First-principles data

According to PET-MAD-S 1.6 (machine-learned potential), Ti₅Al₁₁ (space group Pmm2) has an E_f of -0.19 eV per atom.
According to PET-OMat-S+D3(BJ) (machine-learned potential), NpO₂F₂ (space group R-3m) has a volume of 16.0 A^3/atom.
According to DFT-PBEsol, the (100) surface of CaNi2SiAs (space group I4mm) (7.9 Å film) has a surface energy σ of 1.36 J/m2.
In experiments on AuSn (P63/mmc), the volume is 22.35 Å³/atom (diffraction). According to PET-OMat-S (machine-learned potential), AuSn (space group P4/mmm) has a volume of 22.5 A^3/atom.
At the DFT-r2SCAN level, the (11-20) facet of Zr₃VIn₂C₂ (space group P3m1) (slab thickness = 6.5 Å) shows a nearest-neighbor distance averaged over all atoms of 2.300 angstrom, a film thickness measured between the outermost atomic centers of 5.069 angstrom and a minimum nearest-neighbour distance of 1.903 angstrom.
At the DFT-PBEsol level, Ca₂NbNi₃As₄ (space group C222) shows an electronic density of states near the Fermi level (within about 0.4 eV) of 0.491 states/eV per atom.
According to DFT-r2SCAN, Rb₂CaZn₂Se₃S (space group Cm) has a bulk modulus K of 28 GPa.
According to BEEF-vdW, the (10-11) surface of Nb6Mn7 (space group R-3m) (4.1 Å film) has a WF of 3.93 eV.
As measured, ZrS2 (phase not stated) has a band gap of 1.68 eV (indirect). At the HSE06+D3(BJ) level, ZrS₂ (space group Cmc2₁) shows a calculated band-gap energy of 1.77 eV.
At the DFT-r2SCAN level, a W-on-Al substitution (W_{Al}) (4-fold site) in theta-Al₂O₃ (substitution level 1/12) shows a total spin magnetic moment of the cell of 3 μB.
According to rev-vdW-DF2, a nanosheet of ordered GaSe₀.₅S₀.₅ (space group R3m) (1L nanosheet) has an E_f of -0.60 eV per atom.
At the vdW-DF level, the (010) facet of YNiZn₃ (space group P2₁/m) (slab thickness = 8.0 Å) shows a calculated band-gap energy of 0.00 eV.
According to DFT-r2SCAN, the (100) facet of RbCuFCl₂ (space group I4/mcm) (slab thickness = 14.6 Å) has a nearest-neighbor distance averaged over all atoms of 2.322 angstrom, a film thickness measured between the outermost atomic centers of 14.13 angstrom and a minimum nearest-neighbour distance of 1.950 angstrom.
At the DFT-PBEsol level, a Pt-on-Al substitution (Pt_{Al}) in PdAl₂ (space group Fm-3m) (substitution level 1/32) (remark: doubtful) shows a substitutional energy of 0.61 eV.
According to HSE06+D3(BJ), ordered Ga₀.₈₇₅Al₀.₁₂₅Se₀.₆₂₅S₀.₃₇₅ (space group P3m1) has a calculated widest band gap in the vicinity of the Fermi level of 1.968 eV and a calculated energy gap between occupied and unoccupied states of 1.968 eV.
At the DFT-r2SCAN level, the neutral O interstitial (Oᵢ) in CaLa₂SbN (space group P4/mmm) (30-atom host supercell, chemical potentials taken from the elemental phases) shows an E_f of -3.79 eV.